Calculated properties

monoclinic Ga2S3 [Cc] | LAK | ΔHf -0.88 eV per atom; vs experimental value: formation enthalpy = -122.8 kcal/mol, or -1.065 eV/atom (298 K)
Ti2Ag [I4/mmm] | revPBE | ΔHf -0.06 eV per atom; vs experimental value: formation enthalpy = -6.901 kJ/mol, or -0.02384 eV/atom (powder, direct synthesis calorimetry)
corundum-type rhodium(III) oxide | MACE-MPA-0 (a learned potential that was trained on PBE), at its own relaxed structure and not DFT's | ΔHf -0.60 eV per atom; vs experimental value: Rh2O3 (phase not stated): formation enthalpy = -383 kJ/mol (298 K)
Rh2VSn [I4/mmm, tetragonal] | vdW-DF2 | ΔHf -0.25 eV per atom
inverse spinel copper ferrite [Imma, orthorhombic] | r2SCANh | ΔHf -1.52 eV per atom; vs experimental value: CuFe2O4 (α): formation enthalpy = -967.97 kJ/mol (298 K)
LaNi [Cmcm, orthorhombic] | r2SCAN meta-GGA | ΔHf -0.26 eV per atom; vs experimental value: formation enthalpy = -49.6 kJ/mol, or -0.257 eV/atom (CrB type)
seligmannite PbCuAsS3 | HSE06+D3 | ΔHf -0.36 eV per atom
K4Si23 clathrate | RPBE | ΔHf 0.01 eV per atom